Computed values

Crystal  Symmetry  Case  Theory  Theoretical bandgap energy [eV]  expt.
AlB2-type WB2  P6/mmm  -  HSE06  0.00  WB2 (P63/mmc): band gap 0 eV (metallic, no gap)
tetragonal La-Ce-Pt compound LaCePt8  P4/mmm  periodic 1/1 multilayer  HSE06  0.00  -
cubic Mg-Nb-Co compound MgNbCo2  Fm-3m  -  mBEEF  0.00  -
orthorhombic PdAu2Se (palladium gold selenide)  Cmcm  -  PBEsol  0.00  -
cubic Hf-Fe-Ir-Ga compound HfFeIrGa  F-43m  -  HSEsol  1.03  -
rhombohedral Ta-Nb-Ga-Pt compound Ta3Nb3GaPt  R3  periodic 1/1 multilayer  PBEsol+SOC  0.00  -
PtSi2  Fm-3m  -  SCAN  0.00  -
InGaSe2  -  sheet, two layers, parallel, Se over Ga  HSE06+D3(BJ)  1.88  -
epsilon-TaN  P-62m  -  SCAN+rVV10  0.00  band gap 0 eV (ε, hexagonal, a metal, no gap)
trigonal ordered Nb3Te0.5S0.5  P-3  periodic 3/3 multilayer  OFR2  0.00  -
HfIrNiSi3  R3m  -  PBEsol+DMFT  0.00  -
monoclinic Co-Ni compound Co3Ni  C2/m  -  LAK  0.00  -
tetragonal Be-Co-Ir-Al compound Be8CoIrAl2  P-4m2  periodic 1/1 multilayer  HSE06  0.94  -
Po3Bi2  -  two-dimensional (2D) nanosheet  HSEsol  0.77  -
rhombohedral Y2CS  R3m  -  B3PW91  1.51  -
orthorhombic Ta-W-Rh-Ni compound TaWRh4Ni2  Amm2  periodic 3/3 multilayer  r2SCAN  0.00  -
monoclinic PtSnSSe3  Cm  -  HSE06+D3(BJ)  1.19  -
rhombohedral NbSeS  R3m  periodic 2/2 multilayer  rVV10  0.00  -
tetragonal HfInN2 (hafnium indium nitride)  P4/mmm  periodic 1/1 multilayer  HSE06  0.00  -
rhombohedral PbLiNaGeBr6  R3  -  HSE06  3.91  -
tetragonal Zr-Fe-Co compound Zr4FeCo  I422  -  PBEsol+DMFT  0.00  -
ScAlTe2  P-6m2  2 + 2 superlattice  HSE06  0.00  -
orthorhombic InCuYTbC  Pmm2  periodic 2/2 multilayer  PBEsol  0.00  -
orthorhombic ordered HfTa0.5Nb0.5Si  Pma2  periodic 2/2 multilayer  HSE06  0.00  -
AgAuCu2Co2Sn2  Pmmm  1 + 1 superlattice  HSE06  0.00  -
trigonal ordered K0.5Na0.5CuTe0.5Se0.5  P3m1  periodic 1/1 multilayer  TASK  0.82  -
tetragonal ordered In0.5Ga0.5P0.5As0.25Sb0.25  P-4  periodic 2/2 multilayer  HSE06  1.11  -
Ag2SnP2  P-3m1  -  OFR2  0.00  -
tetragonal MoBO4  I-4  -  OFR2  0.52  -
monoclinic Ba2CPNI2  Cm  -  evGW0@r²SCAN  4.56  -
monoclinic ordered KRhSe0.5S1.5  Cm  -  r²SCAN+rVV10  1.25  -
tetragonal Mn-Co-Zn compound MnCoZn2  P4/mmm  -  PBEsol+DMFT  0.00  -